Computed values

| formula | space group | case | functional | calculated energy band gap [eV] | experiment |
|---|---|---|---|---|---|
| CuLaSi | P63/mmc | - | DFT (PBE) | 0.00 | - |
| Cd2CaP2 | P-3m1 | +1.2% equibiaxial strain in (0001) | PBE0@PBE | 2.17 | unstrained Cd2CaP2 (P-3m1): band gap 1.58 eV (powder, photoluminescence) |
| Ga2BaH2 | P-3m1 | - | DFT (PBE) | 0.00 | - |
| Mo2WTa | Cmm2 | - | r2SCAN meta-GGA | 0.00 | - |